HSE06 run on indium monoselenide (I4/mmm) finished: DOS within ~0.2 eV of E_F = 0.047 states/eV per atom
r2SCAN run on Mn4TiW (F-43m) finished: DOS within ~0.2 eV of E_F = 1.424 states/eV per atom
optB88-vdW run on AlCa2Cu3Ge4 (P-4m2) finished: DOS within ~0.2 eV of E_F = 0.264 states/eV per atom
PBEsol+DMFT run on cubic perovskite SrNbO3 (Pm-3m) finished: maximum dynamically screened moment of a d shell in the paramagnetic state = 0.157 Bohr magnetons, largest instantaneous d-shell magnetic moment = 1.493 Bohr magnetons, effective mass enhancement = 1.218
HSE06 run on Ba7Li2O40P12Pb2 (P-1) finished: computed minimum direct energy gap = 6.103 eV
rev-vdW-DF2 run on ZnSnSSe (P63mc) finished: hole effective mass (harmonic mean over directions) = 0.566 m_0
HSE06 run on Ge7C (Pmm2) finished: DOS within ~0.2 eV of E_F = 0.016 states/eV per atom
r2SCAN run on B6MgTi2 (P6/mmm) finished: DOS within ~0.2 eV of E_F = 0.195 states/eV per atom, Hill-averaged shear modulus G_H = 221.0 GPa, isotropic Young's modulus in the Voigt–Reuss–Hill (VRH) scheme = 497.7 GPa, elastic constant C11 = 599.5 GPa, elastic constant C12 = 68.69 GPa, elastic constant C13 = 66.01 GPa
WC run on Pd6NiBi (P4/mmm) finished: magnetic moment = 0.15 μB per atom
LAK run on Al4As3Sb (R3m), -2% axial strain in the [0001] direction finished: hole effective mass (harmonic mean over directions) = 0.286 m_0, energy relative to the unstrained structure = 4.208 meV per atom, uniaxial stress σ (positive in tension) = -2.667 GPa
AM05 run on Ti3Si5C8 (P3m1), +2% biaxial strain in the (11-20) plane finished: computed band gap = 0.63 eV
PBEsol run on PSU (P4/nmm) finished: unit-cell edge length a = 3.713 Å, unit-cell edge length c = 7.767 Å, theoretical density = 9.336 g cm⁻³, average nearest-neighbor distance = 2.673 Å; vs measured: a = 3.813, c = 7.981 Å (diffraction)
PBEsol run on AgRhSe2 (R-3m) finished: average volume per atom = 18.7 Å³ per atom
PET-OMat-S (machine-learned potential) run on Ca2Cd3LaPdPt2 (Amm2) finished: formation energy = -0.76 eV/atom
MACE-MPA-0 (machine-learned potential) run on Pt2SiSn (Fdd2) (remark: doubtful: it relaxed to a cell whose proportions differ from the given one's by over 8%) finished: Hill-averaged shear modulus G_H = 25.41 GPa, isotropic Young's modulus in the Voigt–Reuss–Hill (VRH) scheme = 71.70 GPa, VRH Poisson's ratio = 0.411, polycrystalline P-wave velocity = 3.671 km/s, S-wave velocity of the polycrystalline material = 1.428 km/s, Debye temperature from elastic wave velocities = 184.3 K
r2SCAN+rVV10 run on C5H8Se3 (C2/c) finished: hole effective mass (harmonic mean over directions) = 1.847 m_0
LDA run on L12 Fe3Ga (Pm-3m) finished: average volume per atom = 11.2 Å³ per atom; vs measured: volume 12.45 Å³/atom (diffraction)
r2SCAN run on Au2CdGeS4 (Pmn21), +1.6% (100) biaxial strain, out-of-plane dimension fixed (remark: doubtful) finished: hole effective mass (harmonic mean over directions) = 0.766 m_0
HSE06 run on O3PbZn2 (Immm), at 5 GPa finished: longest Zn–neighbour distance in the first coordination sphere = 2.112 Å, change in cell volume = -3.387 %
PBEsol run on AgAu4Ga (Cmmm) finished: softest optical mode frequency at q = 0 (negative if unstable) = -34.48 cm-1
HSE06 run on Ir10NbTa (C2/m) finished: average volume per atom = 14.5 Å³ per atom
PBEsol+DMFT run on Co2PtNi (P4/mmm) finished: maximum dynamically screened moment of a d shell in the paramagnetic state = 1.194 Bohr magnetons, largest instantaneous d-shell magnetic moment = 1.748 Bohr magnetons, effective mass enhancement = 2.894
LDA (VWN) run on Au9ZnGa2 (P4/mmm) finished: DOS within ~0.4 eV of E_F = 0.386 states/eV per atom
HSE06 run on BiInSe2 (R3m), +0.5% axial strain in the [1-100] direction finished: computed band gap = 0.61 eV
PBEsol run on tetragonal RuTa, +1.5% axial strain in the [001] direction (remark: doubtful: two programs disagree under PBEsol) finished: absorption index k at 193 nm = 3.195
MACE-MPA-0 (machine-learned potential) run on LiNaSe (Cmme) finished: softest optical mode frequency at q = 0 (negative if unstable) = -119.0 cm-1
WC run on wurtzite aluminum nitride (P63mc), applied [11-20]–[1-100] shear of +2.25% finished: m_e* = 0.30 m_0
r2SCAN run on Nb5Mn (P4/mmm), +2% uniaxial strain along [100] finished: DOS within ~0.2 eV of E_F = 0.938 states/eV per atom, energy relative to the unstrained structure = 3.641 meV per atom, uniaxial stress σ (positive in tension) = 3.539 GPa
PBEsol run on AlGaNp (P6/mmm), +2.4% (0001) biaxial strain finished: average volume per atom = 18.5 Å³ per atom
LDA run on MnPtS2 (R-3m) (remark: doubtful: it includes the strain energy of another functional's geometry) finished: formation energy = -0.53 eV/atom
HISS run on Ba3Cu2P4 (C2/m) finished: average volume per atom = 23.1 Å³ per atom
LAK run on BaO8Zn7 (P3m1) (remark: doubtful: it includes the strain energy of another functional's geometry) finished: formation energy = -1.83 eV/atom